Calculated properties

AuInGeSe₄ (I4̄, no. 82) by MS0 → calculated electronic band gap 0.68 eV
Pb₅SnS₆ (P4/mmm, no. 123) by HSE06 → calculated electronic band gap 0.40 eV
SnS₂ (I4̄2d, no. 122) by evGW@r²SCAN → calculated electronic band gap 3.98 eV; vs measured: SnS2 (P-3m1): band gap 2.2 eV (n-type)
TiCr2 (Fd-3m) by HSE06 → calculated electronic band gap 0.00 eV
NbCo₂ (Fd3̄m, no. 227) by MS1 → calculated electronic band gap 0.00 eV; vs measured: band gap 0 eV (MgCu2 type, a metal, no gap)
SnS (P2₁/m, no. 11) by HSE06 → calculated electronic band gap 0.65 eV; vs measured: SnS (orthorhombic (GeS-type, Pnma)): band gap 1.16 eV (single crystal, 20 K, x-polarised optical absorption)
Zr₆FeSe₂ (P6̄2m, no. 189) by LDA → calculated electronic band gap 0.00 eV
Co₄ZrTiSi₄ (P4/mmm, no. 123), 1 + 1 superlattice by r2SCAN → calculated electronic band gap 0.00 eV
YLuTa2N4 (P-6m2), 2 + 2 superlattice by AM05 → calculated electronic band gap 0.00 eV
Ti4NiPt (P4/mmm), 1 + 1 superlattice by PBEsol → calculated electronic band gap 0.00 eV
Ag₃In (I4/mmm, no. 139) by r2SCAN → calculated electronic band gap 0.00 eV
Ta₄VW (Pmmm, no. 47), 1 + 1 superlattice by PBEsol+DMFT → calculated electronic band gap 0.00 eV